Computed values

## SrO3 in Aea2, Sr-site Na (Na_Sr)
r2SCAN, against HSE06's band edges results
acceptor CTL w.r.t. VBM: 1.64 eV
depth of the defect's deepest level from the nearer band edge: 1.64 eV

## Sn2Te3 in R-3m
r2SCAN+rVV10 results
K0: 34 GPa

## CsTi2OTe2 in P4/mmm
r2SCAN+rVV10 results
magnetic moment per atom: 0.0 μB per atom

## Hf3TiN in C2/m
DFT-r2SCAN results
magnetic moment per atom: 0.0 μB per atom

## tellurium in I4/mmm
r2SCAN+D4 results
E_f: 0.2 eV/atom
experimental value: Te (amorphous): formation enthalpy = 2.7 kcal/mol (298 K, amorphous precipitate)

## ScVO3 in Ibca
DFT-r2SCAN results
remark: the magnetic order is undecided
magnetic moment per atom: 0.4 μB per atom

## ZnNiPt2O6 in R3
DFT-r2SCAN results
ρ_calc: 9.50 g/cc
decomposition energy (negative if stable): 48 meV/atom
cohesive energy Ec: 4.38 eV/atom

## Ti2ZnN in Cmcm
DFT-r2SCAN results
minimum anti-site pair energy: 3.36 eV

## Na2HgSiTe4 in C2
r2SCAN+rVV10 results
calculated VBM–CBM gap: 1.6 eV

## Zr3O3N2 in Cmcm
derived from a search for surface states (r2SCAN) results
remark: may differ on a face or cut of like energy
surface-to-bulk band gap ratio (semilocal DFT): 93 %

## BeAlB in F-43m
DFT-r2SCAN results
mean atomic volume: 10 Å3/atom

## In7Te10 in R32
DFT-r2SCAN results
mean atomic volume: 38 Å3/atom
experimental value: volume = 35.52 Å³/atom (diffraction)

## rock-salt lead(II) telluride in Fm-3m
the study of doping limits (r2SCAN, against HSE06's band edges) results
E_CBM − E_pin for n-type doping: 0.072 eV
p-type Fermi-level pinning energy above the valence-band maximum: -0.19 eV

## Al2VO5 in C2/c
DFT-HSE06 results
calculated min. direct gap: 3.36 eV

## BaGaGe in P63/mmc
r2SCAN+rVV10 results
K0: 48 GPa

## HfZr2C3 in P-3m1, (10-12) surface
DFT-r2SCAN results
remark: on (10−12), O next to Hf, H to C and Hf
activation barrier Ea for H2O(ads) dissociation calculated with the r2SCAN functional: 0.29 eV

## BaAgZn in P63/mmc, (11-24) surface
DFT-r2SCAN results
vacuum work function: 2.6 eV

## MgZn4Se5 in I-4
DFT-HSE06 results
calculated min. direct gap: 2.71 eV
calculated band-gap energy (incl. SOC): 2.57 eV

## TbCuAs2 in P4/nmm
DFT-r2SCAN results
ρ_calc: 8.25 g/cc
decomposition energy (negative if stable): -38 meV/atom
Fermi-level density of states: 0.21 per eV per atom

## MnNb2Te6 (20-1) surface in C2/m
DFT-r2SCAN results
vacuum work function: 5.0 eV

## rock-salt BaO in Fm-3m
DFT-r2SCAN results
mean atomic volume: 21 Å3/atom

## TiMnFe4 in F-43m
DFT-r2SCAN results
magnetic moment per atom: 1.9 μB per atom

## Zn2GeSiP4 in I-4
DFT-HSE06 results
E_f: -0.3 eV/atom

## Cs3Hg2MnCl9 in R-3m
HSE06+D3 results
highest magnetic moment on any atom: 4.49 μB
net magnetization: 0.00 T
magnetic energy difference ΔE = E_other − EFM (lowest-energy other order): -1 meV per magnetic atom

## Pb2ZrTiO6 in P4mm, interstitial F
DFT-r2SCAN results
remark: with one O atom pushed out of its site
volume change on inserting one F atom: 2.3 Å3

## SnGe4Te4Se in R3m, Se-site Si (Si_Se)
the study of a defect (r2SCAN, against HSE06's band edges) results
defect formation energy for a midgap Fermi level, minimized over the allowed atomic chemical potentials: 1.80 eV

## Li4Fe3GaO8 in P-4m2, elements: Fe and Li
r2SCAN+U+rVV10 results
energy cost of the most favourable interchange of one iron atom and one lithium atom: 0.86 eV

## Li24RuNb7O28 in P1
DFT-r2SCAN results
shear modulus G: 63 GPa
Young modulus: 158 GPa

## γ-molybdenum monocarbide (20-21) surface
DFT-r2SCAN results
surface energy: 3.4 J m⁻²

## SrPrCuSe3 (001) surface in Pnma
r2SCAN+rVV10 results
surface energy: 0.7 J m⁻²

## Ba2SrTeO6 in C2/m
DFT-HSE06 results
E_f: -2.4 eV/atom

## Ti2NbC2 (11-1) surface in C2/c
DFT-r2SCAN results
vacuum work function: 3.4 eV